Simulation summary

AgF (Fm-3m) (on the lattice of NaF) was studied in PW91 (remark: doubtful), where its electronic density of states near the Fermi level (within about 0.2 eV) equals 0.225 states/eV per atom.
Within GGA-PBEsol, Fe3Co4Pt (Cmmm) (+2.4% uniaxial strain along [001]) is found to have an electronic density of states near the Fermi level (within about 0.2 eV) of 0.660 states/eV per atom, a spin polarisation near the Fermi level of -50.55 %, a maximum site-projected spin moment of 2.761 μ_B, a strain energy of 2.691 meV atom⁻¹ and a uniaxial stress (+ tensile, − compressive) of 3.398 GPa.
K2TaNbO6 (P4/mmm) (+2% biaxial strain in the (001) plane, other dimensions held) was studied in revPBE, where its calculated smallest valence-to-conduction band gap at the same k-point equals 1.946 eV.
ordered MoSe0.5Te1.5 (Imm2) ((010)-plane biaxial strain: +2%) was studied in rev-vdW-DF2, where its lattice constant a equals 3.555 angstrom, its length of lattice vector b equals 27.70 angstrom, its c lattice constant equals 6.146 angstrom, its density equals 7.176 g cm⁻³, its mean distance to the closest neighbouring atom equals 2.687 angstrom and its minimum distance from Te to its nearest neighbors equals 2.735 angstrom.
Within GGA-PBEsol, Al2BiLaO6 (Fm-3m) (fixed LaYAl2O6 cell) is found to have a Poisson's ratio (Voigt–Reuss–Hill average) of 0.244, a polycrystalline longitudinal sound velocity of 7.308 km/s, a shear sound speed (polycrystalline) of 4.254 km/s and an elastic-constant Debye temperature TD of 644.7 K.
Within GGA-PBEsol, Cu3Rb2S4 (Fmmm) is found to have an electronic density of states near the Fermi level (within about 0.2 eV) of 0.869 states/eV per atom.
C5Mo2NbZr2 (I4/mmm) was studied in GGA-PBE, where its formation energy per atom equals -0.4 eV per atom.
Within PET-MAD-S 1.6 (machine-learned potential), In5Te3S2 (I4/mmm) (-4.5% uniaxial strain along [100], other dimensions held) is found to have a strain energy of 14.57 meV atom⁻¹ and a uniaxial stress (+ tensile, − compressive) of -3.941 GPa.
Within GGA-PBEsol, Cu2OSe (P3m1) is found to have a formation energy per atom of -0.2 eV per atom.
Within Tersoff (force field), ordered Si0.5Ge0.5 (Imm2) (ε_biax = -1.5% in the (001) plane, all other strains zero) is found to have a strain energy of 6.640 meV atom⁻¹ and a mean in-plane stress σ∥ (positive = tensile) of -3.227 GPa.
Within GGA-PBE, a sheet of WMoSe4 (+1% biaxial strain in its plane) is found to have a lowest optical-branch frequency at the BZ center (negative for an imaginary mode) of 97.99 cm^-1.
Within PET-OMat-S+D3(BJ) (machine-learned potential), NaGaTe2 (I4/mcm) is found to have a V/N of 27 Å^3/atom.
CSi5 (P3m1) was studied in GFN1-xTB (tight binding), where its V/N equals 18 Å^3/atom.
Within HSE03, Ge2In2STe4 (Cm) is found to have a calculated bandgap energy of 0.2 eV.
thallium gallium disulfide (P-6m2) was studied in PBE+D3(BJ), where its calculated smallest valence-to-conduction band gap at the same k-point equals 0.334 eV. In the lab, TlGaS2 (monoclinic, C2/c) shows a smallest direct gap of 2.62 eV (single crystal, low temperature, exciton peak plus estimated exciton binding energy, exciton absorption).
Within HSE, NaS3Ta (R3c) is found to have a calculated smallest valence-to-conduction band gap at the same k-point of 1.437 eV.
Co3FeNi3Pt (P4mm) was studied in DFT-LDA (remark: doubtful: it includes the strain energy of another functional's geometry), where its formation energy per atom equals 0.0 eV per atom.
CdMgS4Zn2 (P3m1) (-3% uniaxial strain parallel to [0001]) was studied in GGA-PBEsol, where its calculated smallest valence-to-conduction band gap at the same k-point equals 1.545 eV.
Within GGA-PBEsol, a nanosheet of C2SbTa is found to have a mean distance to the closest neighbouring atom of 2.086 angstrom, a thickness between the outermost atoms of 3.655 angstrom, a lattice constant a of 3.378 angstrom and an average distance from the Ta site to its 4 nearest neighbors of 2.040 angstrom.
Within HSE, a sheet of FeS (on the lattice of FeSe) (remark: doubtful: this k-mesh is coarse for a metal) is found to have a workfunction of 4.9 eV.
BiFeLaO6Sc (R3) (+1.5% strain along [0001], no Poisson relaxation) was studied in r²SCAN (remark: not the ground state), where its magnetic moment equals 0.5 μB per atom.
Within GGA-PBEsol, CsLuC2O6 (C2/c) (at 5 GPa) is found to have a lowest optical-branch frequency at the BZ center (negative for an imaginary mode) of 53.08 cm^-1, an orientationally averaged electronic relative permittivity εr,∞ of 3.160 and a zero-frequency electronic refractive index (directional average) of 1.778.
Within PET-OMat-S (machine-learned potential), hexagonal close-packed nickel ((0001)-plane biaxial strain: +3%) is found to have a V/N of 11 Å^3/atom. In experiments on unstrained Ni (Fm-3m), the volume is 10.94 Å³/atom (293 K, diffraction).
Cu5Pt (P4/mmm) was studied in RPBE, where its V/N equals 13 Å^3/atom.